Simulation summary

Task: estimate the DFT (r2SCAN) result for Cu6SnGe in P-6m2, No. 187.
Answer: reflectance (450 nm) 51 %, reflectance (550 nm) 71 %, reflectance (633 nm) 67 % and reflectance (650 nm) 65 %

Q: What does r2SCAN+rVV10 give for ZnIn2S4 in P6_3mc, No. 186?
A: The computed band gap is 0.54 eV.
Experiment gives it a band gap of 2.4 eV (hexagonal, powder, UV-vis diffuse reflectance).